DFT results

r2SCAN meta-GGA predicts that monoclinic As₄CoPd (P2/m, monoclinic) has a cell volume per atom of 17.1 Å³ per atom.

r2SCAN+rVV10 predicts that tetragonal Br₂Cs₃I₃Na₂ (I4/mmm, tetragonal) has a cell volume per atom of 44.7 Å³ per atom.

r2SCAN meta-GGA predicts that orthorhombic MgNi₅ (Cmmm, orthorhombic) has a cell volume per atom of 11.3 Å³ per atom.

r2SCAN+rVV10 gives monoclinic H₃I₃N₂ (P2₁/m, monoclinic) a cell volume per atom of 20.3 Å³ per atom.

r2SCAN+rVV10 gives tetragonal La₂Li₂SSb₂ (I4/mmm, tetragonal) a cell volume per atom of 27.0 Å³ per atom.

r2SCAN+rVV10 gives La10Bi3Sb3 (P-62m) a cell volume per atom of 33.4 Å³ per atom.

r2SCAN+rVV10 gives C18H17NO4 (P-1) a cell volume per atom of 9.3 Å³ per atom.

r2SCAN meta-GGA predicts that orthorhombic B₆Lu₂Ni₃ (Cmmm, orthorhombic) has a cell volume per atom of 10.1 Å³ per atom. When it is measured, the volume is 10.29 Å³/atom (diffraction).

r2SCAN meta-GGA predicts that orthorhombic S₂SrZn (Pnma, orthorhombic) has a cell volume per atom of 23.7 Å³ per atom.

r2SCAN+rVV10 gives monoclinic Ce₂Rb₃S₆Th (C2/m, monoclinic) a cell volume per atom of 29.2 Å³ per atom.

r2SCAN+rVV10 predicts that C26H10F8 (P-1) has a cell volume per atom of 10.3 Å³ per atom. Experiment gives it a volume of 10.84 Å³/atom (120 K, diffraction).

r2SCAN+rVV10 predicts that Rb3TbSb2Te6 (C2/m) has a cell volume per atom of 37.0 Å³ per atom.